Simulation summary

At the DFT-PBE level, Cs2I (Pnma, #62) shows a cell volume per atom of 81.8 Å^3/atom.
According to DFT-PBE, Y2Li3Sb3 (R-3m, #166) has a volumetric mass density of 5.01 g/cc, an energy above the lowest-energy combination of other phases of 3 meV/atom, an atomization energy per atom of 3.58 eV atom⁻¹ and a density of states at the Fermi energy of 0.097 per eV per atom.
According to DFT (r2SCAN), CuNa2PO4 (Pc, #7) has a formation enthalpy of -1.98 eV atom⁻¹.
According to spin-polarised G0W0@HSE06 (with PBE+U's spin-orbit coupling added), chromous oxide (Cmcm, #63) (start: HSE06) has a HSE06+G0W0 band gap with spin-orbit coupling of 3.53 eV, an exchange splitting of the conduction band minimum from G0W0 on top of HSE06 including spin-orbit coupling of 0.00 eV and a separation between the CBM and the lowest empty d state in spin-orbit-corrected one-shot GW starting from HSE06 of 0.42 eV.
At the r²SCAN+rVV10 level, CsCl·2H2O (P4mm, #99) shows a volumetric mass density of 2.86 g/cc, an energy above the lowest-energy combination of other phases of 17 meV/atom and an atomization energy per atom of 3.51 eV atom⁻¹.
At the hybrid DFT (HSE06) level, rock-salt magnesium monosulfide (Fm-3m, #225) shows a theoretical E_gap of 3.80 eV.
According to DFT (r2SCAN), MoNa3O3F3 (R3, #146) has a volumetric mass density of 3.42 g/cc, an energy above the lowest-energy combination of other phases of -22 meV/atom and an atomization energy per atom of 4.64 eV atom⁻¹.
According to r²SCAN+rVV10, Li2CdSe2 (P3m1) has a theoretical E_gap of 1.69 eV.
As measured, K2Pb(SO4)2 (R-3m) has a volume of 14.00 Å³/atom (diffraction). According to DFT-PBE, K2Pb(SO4)2 (R-3m) has a cell volume per atom of 14.9 Å^3/atom.
According to DD-r²SCANH with spin-orbit coupling, rubidium aluminium molybdate (P-3m1, #164) has a theoretical E_gap of 7.34 eV.
At the r²SCAN+rVV10 level, CsRbBe2V2O8 (P-3m1) shows a volumetric mass density of 3.85 g/cc, an energy above the lowest-energy combination of other phases of 24 meV/atom and an atomization energy per atom of 5.69 eV atom⁻¹.
When BiBr3 (C2/m) is measured, the volume is 36.37 Å³/atom (diffraction). At the r²SCAN+D4 level, bismuth(III) bromide (C2/m, #12) shows a cell volume per atom of 36.2 Å^3/atom.